Calculated properties

## MnCoAl2 [P4/mmm]
DFT (PBE) results
net magnetic moment μ: 0.53 μB per atom

## hcp Co(10-10) surface [No. 194], film 6.4 angstroms in thickness
DFT (PBEsol) results
net magnetic moment μ: 1.69 μB per atom

## B2 CoFe(110) surface, film 9.9 angstroms in thickness
DFT (PBEsol) results
net magnetic moment μ: 2.23 μB per atom

## ZnCdNi4O8 [I-4m2]
MS2 results
net magnetic moment μ: 0.29 μB per atom

## IrCuAl2, (110) slab, t ≈ 8 Å, outermost Al atoms replaced with Co
DFT (PBEsol) results
net magnetic moment μ: 0.49 μB per atom

## Fe2CoNi [P4/mmm]
DFT (PBE) results
remark: doubtful: the cell's symmetry or starting geometry may have kept it from a lower structure
net magnetic moment μ: 1.94 μB per atom

## B20 MnSi
DFT-LDA results
net magnetic moment μ: 0.34 μB per atom
measured: saturation moment per atom 0.2 μB (below Curie temperature)

## VAg3(111) surface [No. 221], film 9.5 angstroms in thickness
DFT-LDA results
net magnetic moment μ: 0.86 μB per atom

## L10 NiFe [No. 123]
DFT (PBE) results
net magnetic moment μ: 1.58 μB per atom
measured: Fe0.5Ni0.5 (alloy, Fm-3m): saturation moment per atom 1.69 μB (experimental value quoted from Swartzendruber et al.)

## MnPd4Zn [P21/m]
r2SCAN meta-GGA results
remark: not the ground state
net magnetic moment μ: 0.80 μB per atom

## MnFePtNi9 [No. 99]
r2SCAN meta-GGA results
net magnetic moment μ: 1.14 μB per atom

## NaMnP(100) surface [No. 129], film 9.3 angstroms in thickness
DFT (PBEsol) results
net magnetic moment μ: 0.61 μB per atom

## AgTiGe, (10-10) slab, thickness t ≈ 12 Å (ordered-cell indices), Zn substitution at the outermost Ag sites
DFT (PBE) results
net magnetic moment μ: 0.08 μB per atom

## VPt3Se8 [No. 164], ultrathin sheet, N = 2 layers
PBE+D3(BJ) results
net magnetic moment μ: 0.13 μB per atom

## MgMnMo2N4(11-20) surface [No. 164], film 7.1 angstroms in thickness
HSE03 results
net magnetic moment μ: 0.38 μB per atom

## Fe2PtNi [Pmmm], (110) surface, 8.5 Å film
DFT (PBEsol) results
net magnetic moment μ: 1.66 μB per atom

## ZrMn2 Laves phase
DFT (PBE) results
net magnetic moment μ: 0.38 μB per atom

## ZrCoH3(100) surface [No. 63], film 5.3 angstroms in thickness
DFT (PBE) results
net magnetic moment μ: 0.11 μB per atom

## CdMnTe2(11-20) surface [No. 164], film 4.1 angstroms in thickness
DFT (PBEsol) results
net magnetic moment μ: 1.25 μB per atom

## MnCo3PtNi3 [P-4m2]
DFT (PBEsol) results
remark: doubtful
net magnetic moment μ: 1.22 μB per atom

## NiO, (001) slab, t ≈ 8 Å, outermost Ni atoms replaced with Mg
DFT (PBE) results
net magnetic moment μ: 0.48 μB per atom

## FeTaN2 [P-6m2], (11-20) surface, 4.4 Å film
DFT (PBE) results
net magnetic moment μ: 0.59 μB per atom

## Heusler-type Mn3Si(110) surface, film 6.0 angstroms in thickness
DFT (PBE) results
net magnetic moment μ: 1.08 μB per atom

## FeCoPt(100) surface [No. 44], film 5.3 angstroms in thickness
DFT (PBEsol) results
net magnetic moment μ: 1.73 μB per atom

## CoAl(11-20) surface [No. 166], film 4.1 angstroms in thickness
DFT (PBE) results
net magnetic moment μ: 0.53 μB per atom

## MnPdTe2 [P-3m1], (11-20) surface, 4.1 Å film
DFT (PBEsol) results
net magnetic moment μ: 0.77 μB per atom

## CoCu(11-20) surface [No. 187], film 8.6 angstroms in thickness
DFT (PBE) results
net magnetic moment μ: 0.81 μB per atom

## CrAu4 [I4/m], (110) surface, 13.9 Å film
DFT (PBE) results
net magnetic moment μ: 0.81 μB per atom

## TiS, (11-20) slab, t ≈ 8 Å, outermost S atoms replaced with Se
DFT (PBE) results
net magnetic moment μ: 0.31 μB per atom

## CoPd(11-20) surface [No. 166], film 5.4 angstroms in thickness
DFT (PBE) results
net magnetic moment μ: 1.15 μB per atom

## NiCu6, (001) film, about 8 Å thick ({311} on the underlying cubic axes), with Ru for the outermost Cu
DFT-LDA results
net magnetic moment μ: 0.05 μB per atom

## TiCrS4 [No. 10], ultrathin sheet, N = 2 layers
rev-vdW-DF2 results
net magnetic moment μ: 0.35 μB per atom